Simulation summary

compound, symmetry, theory, G [GPa], Young's modulus E [GPa], transverse contraction ratio, calculated density [g cm⁻³], bulk modulus −V(∂P/∂V) [GPa], universal elastic anisotropy index, experiment
rutile-type cobalt(II) fluoride, -, r2SCAN+U, 31.2, 85.9, 0.38, 4.59, 114, 7.2, "shear modulus = 39.2 GPa (single crystal, Voigt-Reuss-Hill average of measured single-crystal constants), Poisson's ratio = 0.347 (rutile, 298 K, Hill average from single-crystal elastic constants, ultrasonic pulse), density = 4.46 g/cm³ (298 K), bulk modulus = 104 GPa (at room temperature, by x-ray diffraction under pressure)"
Al₂NTi₆, "P3̄m1, no. 164", DFT (r2SCAN), 74.1, 188, 0.27, 4.33, 136, 0.44, -
BaCuGaPd, "R3m, no. 160", DFT (r2SCAN), 19.8, 53.2, 0.35, 6.70, 56.4, 1.9, -
In(O2)F4, C2/m, r2SCAN+rVV10, 30.6, 80.8, 0.32, 4.41, 72.8, 2.4, -